Calculated properties

PBE+D3(BJ) gives MoSeTe (space group P63mc) a reciprocal of the direction-averaged inverse hole effective mass of 1.070 m_e, a shear modulus (VRH average) of 41.40 GPa, an isotropic Young's modulus in the Voigt–Reuss–Hill (VRH) scheme of 98.71 GPa, a C11 of 159.2 GPa and a C12 of 34.42 GPa.

DFT (PBEsol) predicts that BC8 carbon (-1.2% biaxial strain in the (110) plane) has a cell volume per atom of 5 Å^3/atom. Experiment gives unstrained C (Fd-3m) a volume of 5.67 Å³/atom (diffraction).

DFT (r2SCAN) predicts that NiW (space group No. 123) (on the lattice of NiFe) has a magnetic moment per atom of 0.0 Bohr magnetons per atom.

DFT (PBEsol) gives body-centered cubic strontium a cell volume per atom of 51 Å^3/atom. Experimentally, Sr (Fm-3m) has a volume of 56.32 Å³/atom (diffraction).